Simulation summary

We ran BEEF-vdW on VIrGa (P-62m) and found that its mean atomic volume is 14.3 Å³ per atom.

We ran DFT (PBEsol) on HfAgYS4 (Imma, No. 74) and found that its enthalpy of formation is -1.48 eV per atom.

When Cs6OTeS (P3m1, No. 156) is calculated with DFT (r2SCAN) (remark: doubtful: the cell and its end members may not have kept one structure), the Cs6OTe2–Cs6OS2 mixing energy (P-3m1 endmembers as reference) is 12.89 meV per atom.

When Cd4SnSe5 (I-4, No. 82) is calculated with r²SCAN+SOC, the calculated energy band gap is 1.53 eV.

We ran vdW-DF2 on Hf3SSe4Te (P3m1, No. 156) (uniaxial strain ∥ [11-20]: +1%, transverse dimensions constant) and found that its density of states within about 0.2 eV of the Fermi energy is 0.179 states/eV per atom.

When BiPbCu (F-43m, No. 216) is calculated with optB88-vdW, the calculated energy band gap is 0.00 eV.

When Cr4VTi (F-43m, No. 216) is calculated with MS-PBEl, the density of states within about 0.2 eV of the Fermi energy is 0.649 states/eV per atom.

We ran DFT-LDA on β-InSe (P63/mmc) (-1% uniaxial strain along [11-20]) (remark: without LO-TO splitting) and found that its maximum zone-center phonon frequency (no LO-TO splitting) is 233 1/cm. Experimentally, unstrained InSe (P63/mmc) has a highest zone-centre phonon of 227 cm⁻¹ (micro-Raman at room temperature).

When ordered ZnTe0.75Se0.25 (Cm, No. 8) is calculated with MACE-MPA-0 (machine-learned potential) (remark: doubtful: this method may have relaxed the cell to another structure than the given one), the modulus of rigidity (Hill average) is 8.56 GPa, the E_VRH is 21.19 GPa, the ω_max(Γ) of the simulation cell is 215.0 1/cm and the ZnSe–ZnTe mixing energy (I4/m endmembers as reference) is 5.492 meV per atom.

When Ni2Mo (Cmcm, No. 63) is calculated with DFT (PBEsol), the density of states within about 0.2 eV of the Fermi energy is 0.840 states/eV per atom, the modulus of rigidity (Hill average) is 98.08 GPa, the E_VRH is 261.3 GPa, the Poisson's ratio (Hill) is 0.332, the longitudinal wave velocity of the polycrystalline aggregate is 6.271 km s⁻¹ and the aggregate shear-wave velocity VS is 3.143 km s⁻¹.

When In3Ga2N5 (R3m) is calculated with PET-OMat-S (machine-learned potential), the elastic stiffness c44 is 57.40 GPa, the Poisson's ratio (Hill) is 0.283, the Vickers hardness HV from an empirical formula is 10.12 GPa, the longitudinal wave velocity of the polycrystalline aggregate is 5.879 km s⁻¹, the aggregate shear-wave velocity VS is 3.234 km s⁻¹ and the θD from elastic constants is 441.6 K.

When In4AsPBi2 (I-4, No. 82) is calculated with DFT (r2SCAN) (remark: without LO-TO splitting), the maximum zone-center phonon frequency (no LO-TO splitting) is 293 1/cm.

We ran optB88-vdW on baddeleyite-type TiO2 (P21/c, No. 14) and found that its mean atomic volume is 9.8 Å³ per atom. Experimentally, it has a volume of 8.68 Å³/atom (diffraction).

When PtCrZr2 (Cmmm, No. 65) is calculated with DFT (r2SCAN), the mean atomic volume is 17.8 Å³ per atom.

When PbAg2Se2O8 (R-3m, No. 166) is calculated with WC (remark: doubtful), the reciprocal of the direction-averaged inverse hole effective mass is 3.422 mₑ.

When TiBaP2 (R-3m, No. 166) (in the BaZrP2 lattice) is calculated with DFT (PBEsol) (remark: without LO-TO splitting), the maximum zone-center phonon frequency (no LO-TO splitting) is 271 1/cm.

When ZrSc2In2 (I4/mmm, No. 139) is calculated with DFT (r2SCAN), the ρ0λ along c is 43.33 10⁻¹⁶ Ω m².

We ran hybrid DFT (HSE06) on chalcopyrite CdSnP2 (I-42d) (+1.5% shear strain between [110] and [001]) and found that its calculated energy band gap is 1.14 eV. Experimentally, unstrained CdSnP2 (chalcopyrite, I-42d) has a band gap of 1.17 eV (298 K, direct).

When GaYN2 (R3m, No. 160) (in the ScGaN2 lattice) is calculated with DFT (r2SCAN), the average nearest-neighbor distance is 1.969 angstrom and the mean distance d_avg of the 4 nearest atoms from the Y site is 2.125 angstrom.

We ran DFT-LDA on Fe3Mn (Pm-3m, No. 221) (remark: doubtful: it includes the strain energy of another functional's geometry) and found that its enthalpy of formation is 0.52 eV per atom.

We ran PET-OMat-S+D3(BJ) (machine-learned potential) on Al3PAs2 (P3m1) (+1.6% biaxial strain in the (0001) plane) and found that its mean atomic volume is 22.4 Å³ per atom.

We ran B3PW91 on alpha-PbO (P4/nmm, No. 129) and found that its calculated energy band gap is 2.32 eV. In experiments on it, the band gap is 1.92 eV (α-PbO litharge, tetragonal).

We ran LAK on AlY2CaO (P4/mmm, No. 123) and found that its calculated energy band gap is 0.00 eV.

We ran HSE12s on Sb3Ga2N4As (R3m, No. 160) and found that its mean atomic volume is 19.5 Å³ per atom.

When AlAs (P42/mnm, No. 136) (ε_[110] = -1.2%, uniaxial) is calculated with DFT (PBEsol), the frequency of the lowest Γ-point optical mode (negative values denote imaginary frequencies) is 22.67 1/cm, the directionally averaged lattice thermal conductivity κL at 300 K is 21.54 W m⁻¹ K⁻¹, the κL (⊥ c, 300 K) is 18.38 W m⁻¹ K⁻¹, the phonon thermal conductivity along the c-axis at 300 K is 27.88 W m⁻¹ K⁻¹ and the average κL at 300 K (isotopically pure) is 21.54 W m⁻¹ K⁻¹. Measurements on unstrained AlAs (F-43m) find a thermal conductivity of 98 W/(m K) (300 K). Measurements on unstrained AlAs (sphalerite, F-43m) find a thermal conductivity of 84 W/(m K) (300 K). Measurements on unstrained AlAs (zincblende, F-43m) find a thermal conductivity of 91 W/(m K) (298 K).

We ran mBEEF on NiRuCoSc3 (I4/mmm, No. 139) (remark: doubtful: a missing or small moment may come from starting with too little spin, or none) and found that its mean atomic volume is 15.8 Å³ per atom.

We ran CAM-B3LYP+SOC on InK2Cl5 (C2, No. 5) (in the K2InBr5 lattice) and found that its calculated minimum vertical band gap is 7.925 eV.

We ran DFT (r2SCAN) on PbSi3Ge4 (P3m1, No. 156) and found that its crystal density is 5.121 g cm⁻³, its average nearest-neighbor distance is 2.451 angstrom, its lattice constant a is 4.028 angstrom, its c lattice constant is 13.43 angstrom and its mean distance d_avg of the 4 nearest atoms from the Pb site is 2.631 angstrom.

We ran r²SCAN+D3(BJ)-ATM on AlCsSe2 (Ama2, No. 40) (remark: doubtful) and found that its reciprocal of the direction-averaged inverse hole effective mass is 2.770 mₑ.

When Al5In2As4Sb3 (R3m, No. 160) is calculated with DFT-LDA, the mean atomic volume is 26.3 Å³ per atom.

We ran EAM (force field) on PtAu2 (C2/m) (-2.4% uniaxial strain along [100]) and found that its frequency of the lowest Γ-point optical mode (negative values denote imaginary frequencies) is 65.72 1/cm.

When Cr4NbSc (F-43m, No. 216) is calculated with DFT-LDA, the mean atomic volume is 13.4 Å³ per atom.